HSE06 run on HgMg7S6Se2 in Cm, No. 8 finished: computed direct gap Eg,dir = 2.838 eV
PET-OMat-S (machine-learned potential) run on MgHgSeTe in P3m1, No. 156 finished: bulk modulus B = 37 GPa
MACE-MPA-0 (machine-learned potential) run on InGa2AlO6 in Cm (remark: without LO-TO splitting) finished: highest phonon wavenumber at q = 0 (without LO–TO splitting) = 693 cm-1
r2SCAN run on Rb2MnFeF8 in P21/c, No. 14 finished: magnetic moment = 0.08 Bohr magnetons per atom
HSE06@PBE run on RbAlO2 in Fd-3m finished: computed VBM–CBM gap = 4.97 eV
r2SCAN run on TaNSe in P21/c, No. 14, ε_[010] = -0.8%, uniaxial finished: lattice constant a = 5.595 Å, cell length b = 5.686 Å, c = 5.574 Å, D_calc = 10.38 g cm⁻³, mean nearest-neighbor separation = 2.259 Å, min. Se–1NN distance = 2.616 Å
PBE run on ordered Ba0.5Sr0.5Al4 in Cmmm, No. 65, ε_[100] = -0.8%, uniaxial finished: strain energy per atom = 0.440 meV per atom, uniaxial stress σ (positive in tension) = -0.751 GPa
r2SCAN run on Na4CrPtF12 in R-3m (remark: doubtful: it includes the strain energy of another functional's geometry) finished: formation energy per atom = -2.50 eV/atom
PBE+U run on Ni3B2MnO8 in Pmc21 finished: largest atomic spin magnetic moment = 3.480 Bohr magnetons
MACE-MPA-0 (machine-learned potential) run on LiInSeTe in I212121, No. 24, under biaxial strain of +1.5% in the (001) plane finished: strain energy per atom = 1.221 meV per atom, avg. in-plane stress (+ = tension) = 0.422 GPa
PW91 run on YAlO3 in I4/mcm, No. 140 finished: computed direct gap Eg,dir = 3.711 eV
PET-OMat-S (machine-learned potential) run on bcc Fe in Im-3m, started as Fmmm finished: θD from the mean sound velocity = 464.4 K [experimental value: Debye temperature = 472 K (single crystal, from elastic constants, from low-temperature single-crystal elastic constants)]
GFN1-xTB (tight binding) run on W2Mo2S5Se3 in Pm, No. 6, ε_[100] = -1.2%, uniaxial finished: direction-averaged hole mass mh (harmonic mean) = 1.021 m0, strain energy per atom = 1.326 meV per atom, uniaxial stress σ (positive in tension) = -1.989 GPa
LDA run on YCI, 2D sheet finished: lattice constant a = 3.809 Å, cell length b = 7.117 Å, mean nearest-neighbor separation = 2.224 Å, distance between the outermost atomic planes = 6.859 Å, min. C–1NN distance = 1.318 Å, maximum first-shell bond length around carbon = 1.318 Å
PBEsol run on YPd2B2C in I4/mmm, on the lattice of YNi2B2C finished: c-axis resistivity scaling figure of merit (ρ0λ) = 9.491 10⁻¹⁶ Ω m²
PBE run on ordered NiGe0.5Si0.5 in Pmc21, No. 26 (remark: doubtful: it includes the strain energy of another functional's geometry) finished: formation energy per atom = -0.38 eV/atom